Experimentally, unstrained CuSe2O5 (C2/c) has a volume of 13.97 Å³/atom (292 K, diffraction). copper diselenite (CuSe₂O₅) (C2/c, #15) (-1.5% equibiaxial strain in (010)) was studied in r²SCAN+D3(BJ) (remark: not the ground state), where its volume equals 13.3 Å³/atom. intermetallic TiMo (Pm3̄m, #221) was studied in DFT (r2SCAN), where its volume equals 15.7 Å³/atom. Within rev-vdW-DF2, Ge₃S₄Sn (Pm, #6) is found to have a volume of 21.9 Å³/atom. zirconium aluminum carbide (Zr₄Al₃C₆) (P6₃/mmc, #194) was studied in DFT (PBEsol), where its volume equals 12.1 Å³/atom. Within PET-OMat-S (machine-learned potential), AsIn₂Sb (P3m1, #156) (-3% uniaxial deformation along [0001]) is found to have a volume of 32.6 Å³/atom. barium zinc selenide (BaZnSe₂) (P3m1, #156) was studied in PET-MAD-S 1.6 (machine-learned potential), where its volume equals 33.8 Å³/atom. Within r²SCAN+D3(BJ), NbS₄Se₄W₃ (Pm, #6) (-0.75% uniaxial deformation along [010]) is found to have a volume of 19.5 Å³/atom. tungsten molybdenum telluride (WMoTe₄) (P6̄m2, #187) was studied in r²SCAN+rVV10, where its volume equals 25.7 Å³/atom. Measurements on MnS (F-43m) at ambient pressure find a volume of 21.95 Å³/atom (diffraction). Within DFT (PBE), manganese(II) sulfide (MnS) (P6₃/mmc, #194) (P = 2 GPa) is found to have a volume of 12.9 Å³/atom. Within PET-MAD-S 1.6 (machine-learned potential), BN₃ScY (C2/m, #12) is found to have a volume of 10.8 Å³/atom. Experiment gives unstrained ZnS (F-43m) a volume of 20.51 Å³/atom (diffraction). zinc-blende ZnS (-0.5% equibiaxial strain in (001)) was studied in Stillinger-Weber (force field), where its volume equals 19.7 Å³/atom. intermetallic ScTaMn₄ (P6̄m2, #187) (+0.8% equibiaxial strain in (0001)) was studied in PET-OMat-S (machine-learned potential), where its volume equals 13.5 Å³/atom. GaAlSb2 (P3m1) was studied in DFT-LDA, where its volume equals 28.1 Å³/atom. intermetallic Fe₂Pt₃Ni₃ (Pmmm, #47) was studied in PET-OMat-S (machine-learned potential), where its volume equals 13.0 Å³/atom. Within DFT (r2SCAN), Ba2BiTaO6 (R-3) (+0.8% biaxial strain in the (0001) plane) is found to have a volume of 15.9 Å³/atom. Cs2TlBiBr6 (I4/mmm) was studied in PBE+D3(BJ), where its volume equals 42.8 Å³/atom. lithium rubidium bismuth iodide (Li₂RbBiI₆) (Fm3̄m, #225) was studied in SevenNet-0 (machine-learned potential), where its volume equals 53.2 Å³/atom. RuCo (Cmmm) was studied in DFT (r2SCAN) (remark: doubtful: it relaxed to a cell whose proportions differ from the given one's by over 8%), where its volume equals 13.1 Å³/atom. Within PET-OMat-S (machine-learned potential), intermetallic MoAg (Cmmm, #65) is found to have a volume of 16.4 Å³/atom. In the lab, KMgSb (P4/nmm) shows a volume of 31.65 Å³/atom (diffraction). Within DFT-LDA, KMgSb (P4/nmm) is found to have a volume of 29.9 Å³/atom. Experiment gives MgI2 (P-3m1) a volume of 34.18 Å³/atom (150 K, diffraction). CdI2-type magnesium iodide was studied in PET-OMAD-S+D3(BJ) (machine-learned potential), where its volume equals 31.0 Å³/atom. Within WC, Pb2ZrTaO6 (P4/mmm) is found to have a volume of 13.8 Å³/atom. Within PET-MAD-S 1.6 (machine-learned potential), CSiSnZr (P3m1, #156) is found to have a volume of 19.3 Å³/atom. Experimentally, TiO2 (P42/mnm) has a volume of 10.40 Å³/atom (diffraction). Within DFT (PBE), TiO2 (P63/mmc) is found to have a volume of 24.8 Å³/atom.